Compound; Symmetry; System; lab value; Functional; Remark; Result
CN₂Ta₆; P312; -; -; DFT-PBEsol; -; formation energy from the elements -0.93 eV atom⁻¹
C₃NbTaTi; I4mm; +0.5% axial strain in the [110] direction; -; MACE-MPA-0 (machine-learned potential); -; V/N 11.0 Å^3/atom
Ag₂CoCu₅; P3m1; -0.75% axial strain in the [11̄00] direction; -; DFT-PBE; -; average Poisson strain 0.254 %
Al₂InO₆Sc; R3; (0001) plane strained biaxially by -1%; -; DFT-PBEsol; -; V/N 9.9 Å^3/atom
AsBInN; R3m; -; -; PBE+D3(BJ); -; formation energy from the elements -0.10 eV atom⁻¹
AsGd₂NiP; P6₃/mmc; -; -; PBE+U; -; V/N 20.8 Å^3/atom
cubic zirconium trialuminide; -; -; -; SCAN; doubtful; mean Fermi speed 7.449 10⁵ m/s
HfN₅Ti₂Zr₂; R3m; (0001) plane strained biaxially by -1.5%; -; vdW-DF-cx; -; DOS near EF (about ±0.2 eV) 0.354 states/eV per atom
ZrBr4; P2/c; +1.5% biaxial strain in the (001) plane; -; GLLB-SC; doubtful; mh* (harmonic average over directions) 1.301 m_0
HgSe₂Zn; P3m1; under 1 GPa; -; DFT-PBE; without LO-TO splitting; highest phonon wavenumber at q = 0 (without LO–TO splitting) 202 cm^-1
Al₃GaO₆; R3̄; -; Al3GaO6 (alloy, R-3c): band gap = 7.88 eV (film, XPS energy-loss onset); DFT-PBEsol; -; calculated bandgap 4.52 eV
copper thiochromite (CuCr₂S₄); P2/m; -; -; SevenNet-0 (machine-learned potential); -; energy relative to the I41/amd phase 120.8 meV/atom
C₅Hf₂Nb₂Ta; C2/m; applied [100]–[010] shear of +2.25%; -; PET-OMat-S (machine-learned potential); -; "strain energy per atom 4.024 meV/atom; shearing stress 4.876 GPa"
AsCuPtS₂; Cmc2₁; -; -; r2SCAN+SOC; -; calculated bandgap 0.00 eV
Cd₂MgO₄Zn; Cmc2₁; (010) plane strained biaxially by -1.2%; -; DFT (r2SCAN); -; V/N 13.8 Å^3/atom
Ni3Al4; C2/m; +1% uniaxial strain along [001], other dimensions held; -; DFT-PBE; -; "avg. NN distance rNN 2.426 Å; minimum first-shell coordination distance d_min of Ni 2.413 Å; largest Ni–ligand distance in the first coordination shell 2.523 Å"
InGaAl2N4; P-42m; -; -; SevenNet-l3i5+D3(BJ) (machine-learned potential); -; "Hill shear modulus 87.89 GPa; Hill Young's modulus EH 225.2 GPa; second-order elastic constant C11 238.1 GPa; second-order elastic constant C12 138.2 GPa; second-order elastic constant C13 138.4 GPa; second-order elastic constant C33 236.6 GPa"
Nb8C3N5; Pmmm; +1.5% biaxial strain in the (001) plane; -; DFT-PBE; -; "a-axis length 3.182 Å; b-axis lattice constant 4.492 Å; length of lattice vector c 12.51 Å; volumetric mass density 7.890 g cm⁻³; avg. NN distance rNN 2.210 Å; minimum first-shell coordination distance d_min of Nb 2.162 Å"
Ag₂NiSn; Pm; (001) plane strained biaxially by +3.6%; -; WC; -; DOS near EF (about ±0.2 eV) 0.409 states/eV per atom
Pd2TeSe3; P21; -; -; DFT-PBEsol; -; DOS near EF (about ±0.4 eV) 0.562 states/eV per atom
Fe₅Ni; P6̄m2; -; -; PET-OMat-S (machine-learned potential); -; V/N 10.4 Å^3/atom
MoSnSe4; -; sheet; -; DFT-PBEsol; -; workfunction 5.21 eV
trigonal lithium hexafluorozirconate; -; (0001) plane strained biaxially by -0.5%; -; RPBE; doubtful; electron effective mass m* 4.93 m_0
O₆SnSr₂Ti; I4/m; (100) plane strained biaxially by -1.5%; -; PBE0; -; calculated bandgap 5.58 eV